Simulation summary

According to PBEsol+D3(BJ), BaCaOS (P63mc) has a cell volume per atom of 24.5 Å³ per atom.

According to HSE06+D3(BJ), rhombohedral Zn2SiGeSe6 (No. 146) has a cell volume per atom of 20.7 Å³ per atom.

According to GGA-PBEsol, monoclinic Sc5BN6 (No. 10) has a cell volume per atom of 10.4 Å³ per atom.

According to LDA, V4NiGaC2 (P-6m2) has a cell volume per atom of 10.8 Å³ per atom.

According to MACE-MPA-0 (machine-learned potential), Y3Ir2Zn (P4/mmm) has a cell volume per atom of 21.0 Å³ per atom.

According to GGA-PBEsol, hexagonal Cr2N (No. 194) has a cell volume per atom of 9.1 Å³ per atom. Measurements on Cr2N (P-31m) find a volume of 9.97 Å³/atom (diffraction).

According to vdW-DF, rhombohedral Na2BaSnBr6 (No. 146) has a cell volume per atom of 36.6 Å³ per atom.

According to r²SCAN, Pb2SbBr (R-3m) has a cell volume per atom of 33.9 Å³ per atom.

According to LDA, tetragonal TaNbCuNi (No. 99) has a cell volume per atom of 13.9 Å³ per atom.

At the MACE-MPA-0 (machine-learned potential) level, trigonal CaVZnF6 (No. 149) (+3.6% biaxial strain in the (0001) plane) shows a cell volume per atom of 14.1 Å³ per atom.

According to LDA, tetragonal MgMnO2 (No. 123) (remark: not the ground state) has a cell volume per atom of 9.3 Å³ per atom.

According to LDA, trigonal HfMoS3Te (No. 156) (at 2 GPa) has a cell volume per atom of 19.1 Å³ per atom.

At the rSCAN level, tetragonal GaBP2 (No. 115) (+1.2% biaxial strain in the (110) plane) shows a cell volume per atom of 15.8 Å³ per atom.

According to SOGGA11-X, rhombohedral BaCaBiSbO6 (No. 146) has a cell volume per atom of 15.1 Å³ per atom.

According to MACE-MPA-0 (machine-learned potential), MgY3O (Pm-3m) has a cell volume per atom of 22.8 Å³ per atom.

At the HSE level, trigonal Hf2Rh (No. 164) shows a cell volume per atom of 18.4 Å³ per atom.

At the r2SCAN+rVV10 level, monoclinic Si4GeSn3 (No. 3) shows a cell volume per atom of 25.3 Å³ per atom.

At the r2SCAN+SOC level, rhombohedral Y3N (No. 167) shows a cell volume per atom of 23.7 Å³ per atom.

According to PET-OMat-S (machine-learned potential), hexagonal TiNbSiC (No. 187) has a cell volume per atom of 13.5 Å³ per atom.

At the GGA-PBEsol level, Heusler MgNi2Sb shows a cell volume per atom of 14.1 Å³ per atom. Measurements on it find a volume of 13.84 Å³/atom (diffraction).

At the GGA-PBEsol level, orthorhombic AgInC4P2N2 (No. 35) shows a cell volume per atom of 29.8 Å³ per atom.

According to HSE, tetragonal Si5GeSn4 (No. 119) (at 2 GPa) has a cell volume per atom of 25.2 Å³ per atom.

At the GGA-PBEsol level, NdRhIn2 (Cmcm) shows a cell volume per atom of 21.8 Å³ per atom.

According to r²SCAN, orthorhombic Sc4OSe3 (No. 65) has a cell volume per atom of 18.1 Å³ per atom.

According to PET-OMat-S (machine-learned potential), KNaTiF6 (P312) (+1% biaxial strain in the (10-10) plane) has a cell volume per atom of 17.5 Å³ per atom.

At the optB88-vdW+U level, monoclinic Cu2CdSiSSe3 (No. 8) (+1.6% uniaxial strain along [100]) shows a cell volume per atom of 22.3 Å³ per atom.

At the PET-OMat-S (machine-learned potential) level, monoclinic MgCdHgSnO4 (No. 8) shows a cell volume per atom of 15.7 Å³ per atom.

According to MACE-MPA-0 (machine-learned potential), hexagonal YPt (No. 194) has a cell volume per atom of 24.1 Å³ per atom.

At the LDA level, rhombohedral Hg3MgSe4 (No. 160) shows a cell volume per atom of 27.6 Å³ per atom.

According to PET-OMat-S (machine-learned potential), tetragonal Mg2ScZrAu2Cu2 (No. 115) has a cell volume per atom of 17.6 Å³ per atom.

According to GGA-PBEsol, triclinic Mg2Hg4Se3S3 (No. 1) has a cell volume per atom of 26.0 Å³ per atom.

According to r²SCAN, tetragonal InAl2P3 (No. 119) (at 6 GPa) has a cell volume per atom of 20.7 Å³ per atom.